Measurements on FePt (P4/mmm) find an ordered moment of 2.8 μB (for Fe, by neutron diffraction, on a bulk sample). We ran WC on L10 FePt (P4/mmm) (at 10 GPa) and found that its density of states within about 0.2 eV of the Fermi level is 0.638 states/eV per atom, its mean Fermi velocity is 5.236 10⁵ m/s, its spin polarisation near the Fermi level is -36.59 % and its largest spin moment on one atom is 2.928 μB.

When SnSi4C5 (I-4m2, #119) is calculated with DFT (PBE) (remark: doubtful), the static permittivity is 11.

We ran DFT (PBEsol) on ScRh3Co3P4 (Pm) and found that its lattice constant a is 6.649 Å, its lattice constant b is 3.549 Å, its lattice constant c is 6.659 Å, its density is 7.958 g/cm³, its mean distance to the nearest neighbour is 2.266 Å and its β of the conventional cell is 119.6 °.

When ZnCdW2O8 (P2, #3) (-1.6% [100] uniaxial strain) is calculated with SevenNet-l3i5 (machine-learned potential), the energy relative to the unstrained cell is 1.147 meV/atom and the uniaxial stress, positive in tension is -1.825 GPa.

When AlAg (C2/m, #12) is calculated with DFT (PBE), the shortest distance from Ag to its first shell of neighbours is 2.784 Å and the longest distance from Ag to its first shell of neighbours is 3.017 Å.

As measured, unstrained Ba2CaWO6 (I4/m) has an optical gap of 3.6 eV (at room temperature, from the onset of optical absorption). We ran HSE06@PBE on Ba2CaWO6 (Fm-3m, #225) (with the lattice vectors of Sr2CaWO6) and found that its calculated band gap is 4.7 eV.

We ran HSE06@PBE on In2GaAlO6 (R3, #146) (at p = 8 GPa) and found that its calculated band gap is 4.1 eV.

We ran RPBE on Hf3ZrO8 (P-42m, #111) (remark: doubtful: it includes the strain energy of another functional's geometry) and found that its energy of formation is -3.2 eV/atom.

When L10 FePd (P4/mmm, #123) is calculated with r2SCAN+rVV10 (remark: doubtful: it includes the strain energy of another functional's geometry), the energy of formation is -0.1 eV/atom.

When Pb7S5Te2 (C2/m) is calculated with HSE06@PBE, the calculated smallest direct gap is 0.580 eV.

We ran rev-vdW-DF2 on GeGa4Te7 (P-3m1, #164) and found that its energy of formation is -0.2 eV/atom.

When ScBi3O6 (P-3m1, #164) is calculated with HSEsol, the calculated band gap is 1.8 eV.